Calculated properties

Ge4SSe7 in C2, +1.5% biaxial strain in the (010) plane by r2SCAN+D3(BJ) (remark: doubtful) => reciprocal of the direction-averaged inverse hole effective mass 0.550 m₀
ordered In0.125Ga0.625Al0.25Sb in Cm by rSCAN => calculated minimum vertical band gap 0.258 eV
ordered Hf0.6Zr0.2Ti0.2N in Imm2, (001)-plane biaxial strain: +1.5%, cell clamped out of plane by DFT (PBE) => electronic density of states near the Fermi level (within about 0.2 eV) 0.358 states/eV per atom, energy difference ΔE with respect to the unstrained lattice 9.433 meV per atom, mean in-plane stress σ∥ (positive = tensile) 8.651 GPa
D022 VPt3 in I4/mmm, -3% uniaxial strain along [110], other dimensions held by DFT (PBEsol) => magnetic moment per atom 0.12 μB per atom; vs experimental value: unstrained VPt3 (I4/mmm): saturation moment per atom = 0.025 μB (4.2 K, high-field magnetization to 150 kOe)